- tetragonal KSr2NSe (No. 123): LMBJ (remark: doubtful: the gap is so narrow that the bands may be inverted) hole effective mass mh* harmonically averaged over directions 0.570 m₀
- CsAcSeTe (R3m), -2.4% uniaxial strain along [0001]: DFT-HSE06 volume per atom 42.0 Å^3/atom
- monoclinic zinc metastannate (ZnSnO3) (No. 12): r2SCANh+SOC calculated minimum vertical band gap 3.083 eV [measured: ZnSnO3 (R-3): band gap 3.7 eV (powder, optical absorption)]
- cubic Ti6PtIn (No. 200): rSCAN volume per atom 16.8 Å^3/atom
- cubic Hf3TaAs (No. 221): DFT-PBEsol electronic DOS in a window of about ±0.2 eV centered on the Fermi energy 0.712 states/eV per atom, G_Hill 56.72 GPa, Hill-averaged Young's modulus 148.2 GPa, elastic stiffness constant C11 300.3 GPa, elastic stiffness constant C12 41.63 GPa, elastic stiffness constant C44 30.21 GPa
- orthorhombic BaLu2O4 (No. 63): DFT-r2SCAN density 8.720 g/cm³, mean nearest-neighbour distance 2.270 angstrom, a 3.360 angstrom, b lattice parameter 11.07 angstrom, length of lattice vector c 11.29 angstrom, Lu-site bond length averaged over the 6 nearest neighbours 2.267 angstrom
- rhombohedral Cd2Mn5Te7 (No. 160): DFT-PBEsol (remark: not the ground state) volume per atom 31.5 Å^3/atom
- Ge3O4 (P21/c): r2SCAN+rVV10 E_form -1.55 eV/atom
- hexagonal Ni3AuSn2 (No. 191): N12 calculated band gap 0.00 eV
- cubic TiNiCuIn (No. 216): DFT-PBEsol volume per atom 14.1 Å^3/atom
- tetragonal FePt2Pd (No. 123): DFT-PBEsol (remark: not the ground state) volume per atom 14.1 Å^3/atom
- Ba3Al2WO9 (P-3m1): DFT-PBEsol volume per atom 12.2 Å^3/atom